Benchmark for C28H16N2 (C2/c)

Volume: calculated: r2SCAN+D4 10.04 Å³/atom; HSE06+D3(BJ) 10.11 Å³/atom; r2SCAN+D3(BJ)-ATM 10.07 Å³/atom; r2SCAN+D3(BJ) 9.94 Å³/atom; HSE06+D3 10.36 Å³/atom; DFT-LDA 9.312 Å³/atom; rVV10 9.982 Å³/atom; vdW-DF2 10.49 Å³/atom | measured: 10.38 Å³/atom (190 K, diffraction)